Mo1 Re1 S4 in No. 164, external pressure of 2 GPa
functional: PBE+D3(BJ)
volume: 16.5 Å³ per atom

F5 Fe1 Rb3 in No. 127
functional: PBE+U
volume: 21.0 Å³ per atom

SnSi3C2Ge2 in Amm2
functional: GGA-PBEsol
volume: 16.3 Å³ per atom

B2 Fe1 Ni1 in No. 38, uniaxial [100] strain of -0.75%
functional: GGA-PBE
volume: 8.0 Å³ per atom

Al3 As8 B5 in No. 8, +1% biaxial strain parallel to (010)
functional: PET-MAD-S 1.6 (machine-learned potential)
volume: 17.6 Å³ per atom

Ti2SeS in P-6m2
functional: PET-OMat-S (machine-learned potential)
volume: 16.0 Å³ per atom

CdI2-type titanium ditelluride
functional: r2SCAN+rVV10
volume: 27.4 Å³ per atom
experimental value: volume 26.76 Å³/atom (diffraction)

molybdenum phosphide (MoP) in No. 194
functional: DFT-LDA
volume: 14.0 Å³ per atom
experimental value: MoP (P-6m2): volume 14.35 Å³/atom (diffraction)

Co1 F4 K1 Na1 in No. 42
functional: GGA-PBE
volume: 14.9 Å³ per atom

Co1 Pt2 Rh1 in No. 12, uniaxial [001] strain of +1%
functional: GGA-PBEsol
volume: 13.8 Å³ per atom

Ag1 Au2 Sn1 in No. 216
functional: GGA-PBE
volume: 19.8 Å³ per atom

C3 Ge3 Nb1 Si5 in No. 156
functional: PET-OMat-S (machine-learned potential)
volume: 15.0 Å³ per atom

CuPt-ordered InGaAs2 in No. 160, -1.2% biaxial strain parallel to (0001)
functional: GGA-PBEsol
volume: 25.0 Å³ per atom

tetragonal BaNi2As2 in I4/mmm, +2% uniaxial strain along [001]
functional: GGA-PBE
volume: 20.6 Å³ per atom

Co5Ge2Si3 in P4/mmm, -0.5% biaxial strain in the (001) plane
functional: SevenNet-l3i5 (machine-learned potential)
volume: 11.4 Å³ per atom

Co1 K1 O2 in No. 67, -1% biaxial strain parallel to (110)
functional: GGA-PBEsol
volume: 13.7 Å³ per atom
experimental value: unstrained Co1 K1 O2 (P4/nmm): volume 14.36 Å³/atom (diffraction)

Hg4SeTe3 in R3m, -4.5% biaxial strain in the (0001) plane
functional: r2SCAN+D4
volume: 31.9 Å³ per atom

Fe2Pt3Ni3 in Pmmm
functional: GGA-PBEsol
volume: 12.6 Å³ per atom

β-indium monoselenide in No. 194, -1.5% biaxial strain parallel to (0001)
functional: DFT-LDA
volume: 27.5 Å³ per atom

Ge1 Si1 Sn2 in No. 160, uniaxial [0001] strain of -3%
functional: PET-OMAD-S (machine-learned potential)
volume: 27.3 Å³ per atom

MgZnTe2 in P3m1, +3% biaxial strain in the (11-20) plane
functional: CHGNet 0.3.0 (machine-learned potential)
volume: 32.4 Å³ per atom

Cr1 Ni1 Se2 in No. 164, uniaxial [1-100] strain of +0.8%
functional: GGA-PBEsol
volume: 15.6 Å³ per atom

InAlP2 in P3m1
functional: GGA-PBE
volume: 23.5 Å³ per atom

tantalum pentoxide (Ta2O5) in No. 12, uniaxial [010] strain of +1.6%
functional: GGA-PBEsol
volume: 17.6 Å³ per atom
experimental value: unstrained Ta2O5 (Pmmm): volume 12.73 Å³/atom (diffraction)

hexagonal palladium silicide, external pressure of 5 GPa
functional: GGA-PBEsol
volume: 13.5 Å³ per atom
experimental value: Pd2Si (P-62m) at ambient pressure: volume 13.94 Å³/atom (diffraction)

Au2 Li1 P2 in No. 139
functional: GGA-PBE
volume: 18.5 Å³ per atom

Nb1 Ta5 in No. 47
functional: optB88-vdW
volume: 18.5 Å³ per atom

Nb1 Si8 Ta1 W2 in No. 35, Cmm2 atomic arrangement with 25% mixed pairs
functional: GGA-PBEsol
volume: 13.9 Å³ per atom

S1 Se1 Ti1 in No. 8
functional: GFN1-xTB (tight binding)
volume: 19.6 Å³ per atom

h-ScN in P63/mmc
functional: DFT-LDA
volume: 12.8 Å³ per atom
experimental value: ScN (Fm-3m): volume 11.46 Å³/atom (diffraction)

TaMo3CN in Cm, +0.75% biaxial strain in the (001) plane
functional: GGA-PBEsol
volume: 12.4 Å³ per atom

Ag2 Ga1 In1 Te4 in No. 40, -1% biaxial strain parallel to (001)
functional: PET-OMAD-S (machine-learned potential)
volume: 31.7 Å³ per atom